Calculated properties

Ca3Ni2O5 (Immm) was studied in PBEsol (remark: doubtful), where its E$_{form}$ equals -2.16 eV/atom.
Cu2Al3 (I4/mmm) was studied in rev-vdW-DF2, where its V/N equals 14.1 A^3/atom.
PbZnLa (P6$_3$mc) was studied in optPBE-vdW, where its E$_{form}$ equals -0.44 eV/atom.
V6Cu3Ag (Amm2) was studied in LDA, where its density of states within about 0.4 eV of the Fermi energy equals 0.809 states/eV per atom.
Ti2Se (P63/mmc) (on the lattice of Zr2Se) was studied in HISS, where its softest optical mode frequency at q = 0 (negative if unstable) equals 72.26 cm^-1.
AlAgSiS$_4$ (I$\bar{4}$) was studied in PBEsol, where its static dielectric constant κ equals 8.0.
Nd3SrN (Pm-3m) was studied in PET-OMat-S (machine-learned potential), where its E$_{form}$ equals -0.35 eV/atom.
CdSr$_2$O$_3$ (Imm2) (+2.4% biaxial strain parallel to (001)) was studied in HSE06, where its calculated band gap E$_g$ equals 2.68 eV.
vanadium(II) oxide (P4/nmm) (under +1.5% shear between [100] and [001]) was studied in MACE-MPA-0 (machine-learned potential) (remark: doubtful: it relaxed to a cell whose proportions differ from the given one's by over 8%; without LO-TO splitting), where its top zone-centre optical mode equals 298 cm^-1.
MnFe2Al (Fm-3m) was studied in LDA (remark: not the ground state), where its magnetic moment equals 0.50 μ_B/atom. Experiment gives MnFe2Al (Fm-3m) a saturation moment per atom of 0.295 μB (spontaneous magnetisation).
tetragonal yttrium disilicide (+1.5% biaxial strain parallel to (001)) was studied in HSE06, where its density of states within about 0.2 eV of the Fermi energy equals 0.335 states/eV per atom, its elastic strain energy equals 1.872 meV/atom and its mean in-plane normal stress in the tension-positive convention equals 0.768 GPa.
Within PBEsol, Sr$_4$Ba$_2$Se$_3$Te$_3$ (C2/m) is found to have a longitudinal sound velocity v$_l$ (polycrystalline) of 3.723 km s⁻¹, a polycrystalline transverse sound velocity of 2.146 km s⁻¹ and an elastic-constant Debye temperature T$_D$ of 217.5 K.